beta-CeOPZn by mBEEF → net magnetization 0.25 Bohr magnetons per atom
Ba2HgS3 (space group Pnma, No. 62) by DFT (PBEsol) → hole effective mass (harmonic mean over directions) 0.661 m_e
CCl3F3Si (space group C2/m, No. 12), uniaxial ε_[100] = +2.4%, ε_⊥ = 0 by r2SCAN0 → calculated direct gap E_g,dir 9.075 eV
CdHg3STe3 (space group Amm2), on the lattice of MgHg3STe3 by PET-OMat-S (machine-learned potential) → arithmetic mean of the Voigt and Reuss shear moduli 11.90 GPa, Young's modulus (Voigt–Reuss–Hill average) 32.37 GPa, ν_H 0.360, aggregate compressional wave velocity V_P 2.797 km/s, polycrystalline transverse sound velocity 1.308 km/s, θ_D from the mean sound velocity 135.8 K
Na2TiF6 (space group P-31m) by DFT (PBEsol) → volume 13.0 Å³/atom; vs lab value: Na2TiF6 (P-3m1): volume 13.93 Å³/atom (diffraction)
Se2Sn (space group P6_3/mmc, No. 194) by rSCAN (remark: doubtful: it includes the strain energy of another functional's geometry) → E − E(I4/mcm) 62.51 meV atom⁻¹
BCaRu2Si2 (space group P4/mmm, No. 123) by PET-OMAD-S (machine-learned potential) → volume 14.8 Å³/atom
ordered In0.5Ga0.5Sb (space group P4/mmm, No. 123), uniaxially strained by +1% along [110] by r2SCAN meta-GGA → volume 26.3 Å³/atom
Gd2O6W (space group I-42m, No. 121) by MVS → hole effective mass (harmonic mean over directions) 2.323 m_e, largest local magnetic moment (spin contribution) 6.754 Bohr magnetons
AuIn2 (space group Fm-3m), -1.5% uniaxial strain along [111] by r2SCAN meta-GGA → lattice parameter along the a axis 6.567 Å, density 10.01 g/cm3, mean nearest-neighbour distance 2.827 Å, distance from indium to the closest atom in its first coordination shell 2.827 Å, maximum distance from In to its first-shell neighbors 2.849 Å, mean transverse normal strain 0.544 %; vs lab value: unstrained AuIn2 (Fm-3m): a = 6.487 Å (4.2 K), density 10.3 g/cm³
C14H14N4O4 (space group P-1), -1.5% biaxial strain in the (001) plane by r2SCAN+rVV10 (remark: doubtful) → average electron effective mass 4.04 m_e
CoPt6Sn (space group P4/mmm, No. 123), (001) plane strained biaxially by +2% by PBEsol+SOC → net magnetization 0.41 Bohr magnetons per atom
half-Heusler GeNiTi (space group F-43m, No. 216), uniaxially strained by +1.6% along [111] by SevenNet-l3i5 (machine-learned potential) → E(ε) − E(0) 1.645 meV atom⁻¹, σ_uniaxial (tensile > 0) 2.245 GPa
Ag4InSc5 (space group P4/mmm, No. 123) by r2SCAN meta-GGA → lattice parameter along the a axis 3.434 Å, lattice parameter c 17.39 Å, density 6.246 g/cm3, mean nearest-neighbour distance 2.969 Å
Co2Ge4Ti3 (space group C2/m, No. 12) by DFT (PBEsol) (remark: without LO-TO splitting) → highest-frequency Γ mode without LO–TO splitting 333 cm⁻¹
Ba4O8RuTi (space group Cmmm, No. 65) by r2SCAN meta-GGA → largest local magnetic moment (spin contribution) 1.415 Bohr magnetons